DFT results

gold(I) bromide (AuBr), 2D form, ΔL/L_0 = +6% along the in-plane direction orthogonal to a shortest lattice vector, other dimensions clamped; WC; calculated band gap E_g: 2.1 eV
Ti₂NiCN₂ in P3m1; DFT-PBEsol; ΔH_f: -0.8 eV per atom
NaAgO₂ in C2/m, [010]–[100] shear strain: +3%; vdW-DF-C09; strain energy E_s: 0.842 meV atom⁻¹; shear stress: 0.688 GPa
InGa₃Al₂As₆ in P3m1, -0.5% (112̄0) biaxial strain; PET-OMAD-S (machine-learned potential); cell volume per atom: 24 Å³/atom
ZrNi₄Zn in F4̄3m, -0.8% (110) biaxial strain; vdW-DF-cx; near-Fermi-level density of states (DOS, window half-width ≈ 0.2 eV): 0.611 states/eV per atom; strain energy E_s: 1.716 meV atom⁻¹; mean in-plane stress (negative in compression): -2.769 GPa
AgCrTaO4 in P4322; PBE+U; cell volume per atom: 14 Å³/atom
SnSi₆C₃ in Cm, external pressure of 3 GPa; DFT-PBE; near-Fermi-level density of states (DOS, window half-width ≈ 0.2 eV): 0.208 states/eV per atom
TiNb₃CN₃ in P4/mmm, +1% (001) biaxial strain; DFT-r2SCAN; cell length a: 4.436 Å; unit cell dimension c: 4.363 Å; crystal density: 7.362 g/cm3; nearest-neighbor distance averaged over all atoms: 2.182 Å; d_min(Nb–first shell): 2.182 Å; maximum first-shell bond length around niobium: 2.218 Å
GeSc2SeTe3 in Imm2; PET-OMat-S (machine-learned potential) (remark: without LO-TO splitting); maximum zone-center phonon frequency (no LO-TO splitting): 226 cm-1
MgZnS₂ in Cm; DFT-PBEsol; cell volume per atom: 21 Å³/atom
NaMgP in P6₃mc, +2.25% (0001) biaxial strain; PET-MAD-S 1.6 (machine-learned potential); cell volume per atom: 26 Å³/atom
ScGa3O6 in Cm, +3% biaxial strain in the (001) plane; DFT-r2SCAN; calculated minimum vertical band gap: 3.198 eV
Pb₃C₂Ge in P3m1; PET-OMat-S (machine-learned potential); lowest Γ-point phonon frequency excluding acoustic modes (imaginary reported as negative): 11.92 cm-1
Rb₂Pd₃Se₄ in Fddd, +2% strain applied along the [010] axis; DFT-PBEsol; cell volume per atom: 27 Å³/atom
Nb₂AsP in Imm2, +2% (001) biaxial strain; DFT-PBE; cell volume per atom: 17 Å³/atom
SiO2 in P6222, -0.5% uniaxial strain along [0001]; DFT-PBE; calculated minimum vertical band gap: 5.753 eV [expt.: unstrained SiO2 (P42/mnm): optical gap = 8.75 eV (single crystal, 290 K, optical absorption threshold)]
cubic titanium carbide, +1% (111) biaxial strain; MEAM (force field); lowest Γ-point phonon frequency excluding acoustic modes (imaginary reported as negative): 690.1 cm-1
CsFe₂Pb₉ in P6/mmm; DFT-PBE; maximum site-projected spin moment: 2.470 μB
Al₄PSbAs₂ in I4̄, +0.8% (001) biaxial strain; PBE+D3(BJ); calculated minimum vertical band gap: 1.075 eV
HfNbTi₂O₈ in Pmmm, external pressure of 4 GPa; DFT-PBEsol; near-Fermi-level density of states (DOS, window half-width ≈ 0.4 eV): 0.389 states/eV per atom
CuInCl₄ in C2/m; PBE+D3; cell volume per atom: 23 Å³/atom
Hg₄TeSSe₂ in Pm; AM05; calculated band gap E_g: 0.0 eV
CrWHfN3 in P3m1; DFT-PBEsol (remark: not the ground state); ΔH_f: -0.8 eV per atom
Ti2TaRu3 in P4/mmm; DFT-PBEsol (remark: doubtful: it includes the strain energy of another functional's geometry); ΔH_f: -0.6 eV per atom